First-principles data

[r²SCAN] Fe9Al2Si in P-3m1: volume = 12 A^3/atom
[r²SCAN] Sc8BiSbTe6 in Fmm2: volume = 26 A^3/atom
[optB88-vdW] perovskite potassium metatantalate, relaxed from P4mm: volume = 13 A^3/atom; vs experiment: volume 12.69 Å³/atom (298 K, diffraction)
[r²SCAN] Hf2 Mo1 N2 V1 in Amm2: electronic density of states near the Fermi level (within about 0.2 eV) = 0.650 states/eV per atom
[DFT-LDA] Cl1 Fe1 K1 O6 in P312, 5 GPa: maximum site-projected spin moment = 1.557 μB
[DFT-LDA] Fe4 Ga5 Ir1 in P4/mmm: magnetic moment per atom = 0.2 Bohr magnetons per atom
[HLE16] Pb3MgS4 in P4/mmm, +3% biaxial strain in the (001) plane: calculated minimum direct band gap = 1.519 eV
[r2SCAN+D3(BJ)] 1T-titanium disulphide, under uniaxial strain of +2% in the [0001] direction: lattice parameter a = 3.400 Å, unit cell dimension c = 5.798 Å, volumetric mass density = 3.204 g/cm^3, mean NN distance = 2.417 Å, minimum first-shell coordination distance d_min of S = 2.417 Å, distance from S to its farthest first-shell neighbor = 2.417 Å; vs experiment: unstrained TiS2 (1T, P-3m1): a = 3.405, c = 5.699 Å; unstrained TiS2 (P-3m1): density 3.22 g/cm³ (293 K)
[GGA-PBEsol] Mn2 Nb5 Ta5 in Pmm2, ordered Pmm2 structure with 34% unlike-atom pairs: calculated energy band gap = 0.0 eV
[GGA-PBEsol] Br1 Co1 La1 Nb2 O7 in P4/mmm, (001) plane strained biaxially by -0.75%: volume = 14 A^3/atom
[TPSS] TaWCo4Al2 in P4/mmm (remark: doubtful): volume = 13 A^3/atom
[r²SCAN] Gd2CN2O2 in P-3m1, +1.5% biaxial strain in the (0001) plane, other dimensions held: magnetic moment per atom = 2.0 Bohr magnetons per atom
[PET-OMAD-S (machine-learned potential)] Mo2 Ru5 in R-3m: wavenumber of the lowest-lying optical phonon at the Brillouin zone centre (negative if imaginary) = 52.92 cm⁻¹
[AM05] La2 Os1 Rh1 Si4 in Amm2 (remark: doubtful: it includes the strain energy of another functional's geometry): E_form = -0.9 eV per atom
[GGA-PBEsol] NiIrCu6 in P4/mmm, +2% biaxial strain in the (001) plane: electronic density of states near the Fermi level (within about 0.2 eV) = 0.666 states/eV per atom, strain energy = 1.411 meV per atom, average in-plane stress (tensile positive) = 0.994 GPa
[MS-PBEl] BaSrAg2P2 in P-3m1 (remark: doubtful: the gap is so narrow that the bands may be inverted): electron effective mass = 0.53 m_e